Simulation summary

| Compound | Space group | System | Functional | Remark | Atomic volume [Å³ per atom] | experimental value |
|---|---|---|---|---|---|---|
| Ta2Pd | #139 | - | PET-OMat-S (machine-learned potential) | - | 17.1 | - |
| Y2O2Te | #139 | - | r2SCAN | - | 19.2 | - |
| LaGa6Si | #123 | - | PET-MAD-S 1.6 (machine-learned potential) | - | 19.5 | - |
| ordered In0.25Ga0.5Al0.25Sb | #121 | - | r2SCAN | - | 30.5 | - |
| Pd7Ir | #225 | - | r²SCAN+rVV10 | - | 14.6 | - |
| V7Mo | I4/mmm | - | PET-OMat-S (machine-learned potential) | - | 13.7 | - |
| HfTe | P-6m2 | - | r2SCAN | doubtful: two programs disagree under PBEsol | 23.4 | - |
| Cu5Pb | #155 | - | r2SCAN | - | 13.8 | - |
| ordered In0.25Al0.75P | #115 | - | r2SCAN | - | 21.7 | - |
| LaAuO2 | R-3m | - | BLYP | - | 20.8 | - |
| Rb2TeO4 | #121 | - | r²SCAN+D3(BJ)-ATM | - | 29.0 | - |
| Zr8AgAuIn2 | #12 | under biaxial strain of +1% in the (001) plane | r2SCAN | - | 21.9 | - |
| Ti3Ta3Al2C4 | P3m1 | - | PBEsol | - | 12.7 | - |
| Y3Rh2Ag | #123 | under biaxial strain of -1.5% in the (001) plane | PBEsol | - | 20.3 | - |
| BaCaZn2Pb2 | P-3m1 | - | PBEsol | - | 27.5 | - |
| CdZn2S2Se | #119 | at 2 GPa | PBEsol | - | 21.5 | - |
| ordered Cd0.8Mg0.2Se0.2Te0.8 | #119 | - | PBEsol | - | 32.7 | - |
| CdO | #225 | - | PET-OMat-S (machine-learned potential) | - | 13.7 | volume 12.94 Å³/atom (diffraction) |
| Li2O | Fm-3m | +1.5% uniaxial strain along [111] | rigid-ion Morse (force field) | - | 8.3 | unstrained Li2O (Fm-3m): volume 8.23 Å³/atom (diffraction) |
| Cu2ZnGeTe4 | I-4 | -1% uniaxial strain along [100] | HISS+SOC | - | 27.1 | - |
| Ga5P4Sb | R3m | - | PBEsol | - | 21.7 | - |
| K3OBr | #127 | - | WC | - | 27.8 | - |
| ZnPtSb | #216 | - | r2SCAN | - | 19.8 | - |
| Ba4N2FBr | R-3m | - | PET-MAD-S 1.6 (machine-learned potential) | - | 26.2 | - |